InGaSe2 (space group P-3m1), sheet, 1 layer
functional: PBE+D3(BJ)
remark: doubtful
ionization energy: 6.04 eV

trigonal ordered Mo₀.₅W₀.₅Se₂ (space group #164), antimony-for-molybdenum substitution, 25% Sb substitution
functional: PBE+D3(BJ)
lattice constant a: 3.299 Å
lattice constant c: 25.81 Å
mean distance from the doped site to its 6 nearest neighbours: 2.815 Å
change in volume per atom: 2.555 %

monoclinic In₄Al₄P₄Sb₃As (space group #8)
functional: SevenNet-l3i5 (machine-learned potential)
formation energy: -0.27 eV/atom

cubic PtAg₃ (space group #221), (111) slab, 9.3 Å thick
functional: PBE
remark: doubtful: it includes the strain energy of another functional's geometry
surface energy: 0.87 J/m2

orthorhombic ordered Ga₀.₈Al₀.₂As (space group #44), (100) slab, 8.1 Å thick
functional: PBEsol
electron affinity: 4.08 eV

B-type Sc₂O₃, neutral scandium vacancy (site 3 of 3), 45-atom simulation cell
functional: PBE
remark: doubtful: the moment doesn't fit the electron count, so bands are partly filled on this k-mesh
net spin moment of the cell: 2.899 μB
largest spin moment on one atom: 0.426 μB

orthorhombic FeTe₂, neutral iron vacancy, 24-atom simulation cell
functional: PBEsol
density of states within about 0.4 eV of the Fermi level: 0.537 states/eV per atom

trigonal In₂Ga₂Se₃Te (space group #156), neutral native tellurium interstitial, 32-site supercell, all Δμ = 0 relative to the elemental phases
functional: PBE+rVV10L
remark: doubtful: it includes the strain energy of another functional's geometry
formation energy: 2.34 eV

Al3B5N8 (space group Cm), neutral N vacancy (site 7 of 8), 32-atom cell, from the pure elements
functional: PBEsol
formation energy: 6.29 eV

monoclinic Pt₆GeSi₅ (space group #6)
functional: PBE
volume: 15.1 Å³/atom

alpha-TiCl₃ (space group #148), freestanding sheet, number of layers: 2
functional: HSEsol
net magnetic moment: 0.25 μB/atom

monoclinic ordered NiGe₀.₅Si₀.₅ (space group #11), (010) slab, 8.5 Å thick
functional: PBE
work function: 4.71 eV

cubic ordered CdTe₀.₇₅Se₀.₂₅ (space group #215)
functional: bond-order (force field)
transverse speed of sound in a polycrystal: 1.739 km/s
elastic Debye temperature: 181.8 K

diamond cubic Si
functional: PET-OMat-S (machine-learned potential)
volume: 20.4 Å³/atom
measured: volume = 20.02 Å³/atom (300 K, diffraction)

tetragonal CrTaO₄ (space group #109), (110) slab, 4.6 Å thick
functional: r²SCAN+rVV10
largest spin moment on one atom: 2.339 μB

hexagonal ordered Ta₀.₅Nb₀.₅N (space group #187), (112̄0) slab, 8.9 Å thick
functional: PBEsol
density of states within about 0.2 eV of the Fermi level: 0.374 states/eV per atom

tetragonal ordered LiCl₀.₈Br₀.₂ (space group #139), neutral lithium vacancy (next to 6 Cl), 50-atom simulation cell
functional: PBEsol
remark: doubtful
net spin moment of the cell: 0.492 μB
largest spin moment on one atom: 0.045 μB

orthorhombic Sb₂Te₃ (space group #62), freestanding sheet, number of layers: 2
functional: LDA
cleavage energy: 0.32 J/m2

HfZr3N4 (space group Pm-3m), S substituting for N (next to 6 Zr), 1 in 32
functional: LAK
remark: doubtful: it includes the strain energy of another functional's geometry
substitution energy: 2.44 eV

CsRbSr2Cl6 (space group Amm2)
functional: PET-MAD-S 1.6 (machine-learned potential)
volume: 33.4 Å³/atom

cubic Sn₃PbSe₄ (space group #221)
functional: LDA
bulk modulus: 62 GPa

monoclinic SnPtS₄ (space group #10), freestanding sheet, layer count 1
functional: rev-vdW-DF2
cleavage energy: 0.37 J/m2

monoclinic ordered Cs₀.₂₅Rb₀.₇₅O (space group #5)
functional: PBEsol
static dielectric constant: 6.6

chalcopyrite AgGaSe₂, (110) slab, 8.4 Å thick
functional: LDA
calculated band gap: 1.37 eV
measured: bulk AgGaSe2 (I-42d): band gap = 1.8 eV (powder, optical band gap)

rhombohedral HfZrCN (space group #160), (112̄0) slab, 8.2 Å thick
functional: PBEsol
remark: doubtful: it includes the strain energy of another functional's geometry
surface energy: 3.41 J/m2

CdSnO3 (space group Pnma), (001) surface, 11.1 Å film
functional: PBE
surface energy: 1.04 J/m2

monoclinic ordered In₀.₈Ga₀.₂Te (space group #12), (100) slab, 6.2 Å thick
functional: PBEsol
remark: doubtful
density of states within about 0.2 eV of the Fermi level: 0.183 states/eV per atom

zinc-blende HgSe, (110) slab, 11.1 Å thick
functional: PBE+D3(BJ)
electron affinity: 5.00 eV

hexagonal InGaSSe (space group #186)
functional: r2SCAN
hole mass (harmonic mean over directions): 0.333 m_e

rhombohedral ordered Sc₀.₈Al₀.₂N (space group #166), carbon-for-nitrogen substitution (site 3 of 3), 1 out of 20
functional: PBE
calculated gap between filled and empty levels: 0.000 eV

orthorhombic HfZrNbN₃ (space group #44)
functional: PW91
density of states within about 0.4 eV of the Fermi level: 0.331 states/eV per atom

trigonal Hf₃CN₂ (space group #164), oxygen-for-nitrogen substitution, 1 out of 8
functional: r2SCAN
density of states within about 0.4 eV of the Fermi level: 0.255 states/eV per atom